{"formula": "Si3Ge2Sn", "sg": "I-4m2", "case": "-1.2% uniaxial strain along [001]", "xc": "OFR2", "energy relative to the unstrained cell [meV/atom]": 0.712, "uniaxial stress, positive in tension [GPa]": -1.110}
{"formula": "ordered In₀.₅Ga₀.₅Te", "sg": "I4/mcm, #140", "xc": "HSE06", "calculated band gap [eV]": 0.00}
{"formula": "TiSnTe₄", "sg": "P3m1, #156", "case": "-0.75% biaxial strain in the (0001) plane", "xc": "r²SCAN+rVV10", "lowest optical phonon at the zone centre (negative if imaginary) [cm⁻¹]": 16.51}
{"formula": "Ti₄MoS₅Se₅", "sg": "P3m1, #156", "xc": "r2SCAN", "remark": "doubtful: it includes the strain energy of another functional's geometry", "formation energy [eV per atom]": -1.24}
{"formula": "YCrF₆", "sg": "Fm-3m, #225", "xc": "PBEsol", "formation energy [eV per atom]": -3.36}
{"formula": "HgBe₃S₂Se₂", "sg": "Pmm2, #25", "xc": "r2SCAN", "lattice constant a [Å]": 3.646, "lattice constant b [Å]": 3.680, "lattice constant c [Å]": 10.90, "density [g/cm³]": 5.102, "mean distance to the nearest neighbour [Å]": 2.221, "shortest distance from Se to its first shell of neighbours [Å]": 2.223}
{"formula": "γ-Ge₃N₄", "sg": "Fd-3m, #227", "xc": "rev-vdW-DF2", "formation energy [eV per atom]": -0.07, "experimental value": "Ge3N4 (phase not stated): formation enthalpy -15.7 kcal/mol (298 K)"}
{"formula": "LuBiO₂S", "sg": "P3m1, #156", "xc": "r2SCAN", "formation energy [eV per atom]": -2.23}
{"formula": "ZnIn₂Se₄", "sg": "P-42m, #111", "case": "-1% biaxial strain in the (001) plane", "xc": "PBEsol", "volume [Å³ per atom]": 26.3, "experimental value": "unstrained ZnIn2Se4 (I-4): volume 26.60 Å³/atom (diffraction)"}
{"formula": "Hf₃WO₈", "sg": "Immm, #71", "xc": "HSE06", "formation energy [eV per atom]": -3.03}
{"formula": "Rh₂PdAl", "sg": "P4/mmm, #123", "xc": "PBEsol", "bulk modulus [GPa]": 227}
{"formula": "Ba₂SiO₄", "sg": "I4/mmm, #139", "xc": "r2SCAN", "mean electronic relative permittivity": 3.948, "long-wavelength refractive index (mean over directions)": 1.987, "birefringence (extraordinary less ordinary index)": -0.043, "experimental value": "Ba2SiO4 (Pnma): refractive index 1.81 (at 589 nm, least principal value, immersion)"}